How well do first-principles methods describe post-spinel CaV2O4?

Volume. Calculations give 11.11 Å³/atom with PBE+U, 10.41 Å³/atom with r2SCAN+rVV10, 10.24 Å³/atom with DFT (PBEsol) and 10.5 Å³/atom with DFT (r2SCAN). Experiment gives 10.54 Å³/atom (diffraction).

Band gap. Calculations give 0.00 eV with optB88-vdW, 0.56 eV with r2SCAN+rVV10, 0.00 eV with DFT (PBEsol) and 0.58 eV with DFT (r2SCAN). In the lab it is 0.07 eV (optical gap, calcium ferrite type, polycrystal, optical conductivity).